Computed values

Compound	Space group	Case	observed	Theory	Remark	Result
lithium scandate	R-3m	-	-	PBEsol	-	Debye temperature (elastic) 686.2 K
SnCuPF	P4/mmm	-	-	r2SCAN	without LO-TO splitting	ω_max(Γ) 382 1/cm
Sr3GeTe	P3m1	-	-	MACE-MPA-0 (machine-learned potential)	-	C44 16.23 GPa; Poisson's ratio (Hill) 0.318; longitudinal wave speed c_L in a polycrystal 3.234 km/s; v_t (polycrystal) 1.670 km/s; Debye temperature (elastic) 166.5 K
Hf5NbN6	C2/m	-	-	PBEsol	-	average DOS within approximately ±0.4 eV of the Fermi level 0.313 states/eV per atom
ordered Ge0.5Si0.5CrS3	R3	-	-	r2SCAN+rVV10	not the ground state	mean atomic volume 19.2 A^3/atom
Ga7PSb6	R3m	-	-	r2SCAN	-	mean atomic volume 27.6 A^3/atom
TiSi4C5	R3m	biaxially strained by +2% in the (0001) plane, cell otherwise fixed	-	PBEsol	-	orientationally averaged effective hole mass (harmonic average) 0.786 m_0; strain energy per atom 13.91 meV atom⁻¹; average in-plane normal stress (+ tensile, − compressive) 9.904 GPa
NbMoN2	P-6m2	-	-	PBEsol	without LO-TO splitting	ω_max(Γ) 576 1/cm
MnPt2Al	Fm-3m	-	-	PBE	-	average DOS within approximately ±0.2 eV of the Fermi level 0.472 states/eV per atom; mean magnitude of the group velocity on the Fermi surface 6.736 10⁵ m/s; spin polarization near E_F -16.68 %; highest spin magnetic moment among all atomic sites 3.715 Bohr magnetons
LiBiWO6	Imma	-	-	r2SCAN	-	orientationally averaged effective hole mass (harmonic average) 4.101 m_0
ordered W0.5Mo0.5N	Imm2	biaxially strained by +0.8% in the (010) plane	-	r2SCAN	-	unit-cell parameter a 2.874 Å; b-axis lattice constant 11.38 Å; cell length c 4.990 Å; calculated density 12.52 g/cc; mean distance to the closest neighbouring atom 2.166 Å; minimum first-shell distance around Mo 2.168 Å
cadmoselite (cadmium selenide)	-	+0.5% [0001] uniaxial strain	-	PBEsol+D3(BJ)	-	lowest optical-branch frequency at the BZ center (negative for an imaginary mode) 25.55 1/cm
GaSn	Imm2	biaxially strained by +2% in the (001) plane	-	PBE	-	largest Ga–ligand distance in the first coordination shell 3.323 Å; ε_⊥ (normal to the (001) plane) -1.964 %
La4Zr3O12	R-3	-	-	PBEsol	-	formation energy from the elements -3.57 eV atom⁻¹
europium sulfide	Fm-3m	-	a = 5.968 Å (fcc, 298 K), density = 5.75 g/cm³ (cubic)	PBEsol	-	unit-cell parameter a 5.713 Å; calculated density 6.554 g/cc; mean distance to the closest neighbouring atom 2.857 Å
tellurium	Pm-3m	applied [100]–[001] shear of +2.25%	-	revPBE	-	average DOS within approximately ±0.2 eV of the Fermi level 0.540 states/eV per atom; mean magnitude of the group velocity on the Fermi surface 16.11 10⁵ m/s
silver cobalt oxide	R-3m	-	a = 2.873, c = 18.336 Å (3-layer polytype, powder)	PBEsol	doubtful	cell length c 18.31 Å; average distance from the Ag site to its 6 nearest neighbors 2.631 Å
PtNiGe2	P21/c	-3.6% uniaxial strain along [001], other dimensions held	-	PBEsol	-	mean distance to the closest neighbouring atom 2.359 Å; minimum first-shell distance around Ni 2.327 Å; largest Ni–ligand distance in the first coordination shell 2.866 Å
cobalt monocarbide	Pnma	-	-	r2SCAN	-	mean atomic volume 8.3 A^3/atom
AuMnV2O7	C2	-	-	PBE	-	orientationally averaged effective hole mass (harmonic average) 2.630 m_0
ordered Sn0.375Si0.625	P3m1	-	-	PET-OMAD-S (machine-learned potential)	-	mean atomic volume 24.8 A^3/atom
face-centered cubic palladium	-	-	shear modulus = 43 GPa (polycrystal), Young's modulus = 123 GPa (polycrystal, conventional grain size), C11 = 222.13 GPa (single crystal, 293 K, ultrasonic), C12 = 176.04 GPa (single crystal, 300 K)	PBE	-	average DOS within approximately ±0.2 eV of the Fermi level 2.259 states/eV per atom; mean magnitude of the group velocity on the Fermi surface 2.783 10⁵ m/s; Voigt–Reuss–Hill shear modulus 46.23 GPa; aggregate Young's modulus Y (VRH) 127.3 GPa; C11 206.1 GPa; C12 154.4 GPa
manganese sulfide	R-3m	biaxially strained by +1.5% in the (10-10) plane	unstrained MnS (α, Fm-3m): density = 3.99 g/cm³ (pycnometry)	PBEsol	-	unit-cell parameter a 3.557 Å; cell length c 8.782 Å; calculated density 4.447 g/cc; mean distance to the closest neighbouring atom 2.517 Å; minimum first-shell distance around S 2.517 Å; largest S–ligand distance in the first coordination shell 2.541 Å
Sr2GaSbO6	P4/mmm	-	-	PBE	-	formation energy from the elements -2.13 eV atom⁻¹